Calculated properties

Crystal  Space group  Case  Method  Volume [Å³ per atom]  experiment
Li2O  Fm-3m  (110)-plane biaxial strain: +3.6%  r2SCAN  8.3  unstrained Li2O (Fm-3m): volume = 8.23 Å³/atom (diffraction)
La3Si2  P4/mbm  (001)-plane biaxial strain: -0.8%  SevenNet-l3i5 (machine-learned potential)  27.8  -
GaInN3Sc  Imm2  -  PET-OMat-S (machine-learned potential)  14.1  -
Ge2PbSi  P2  -  LDA  20.5  -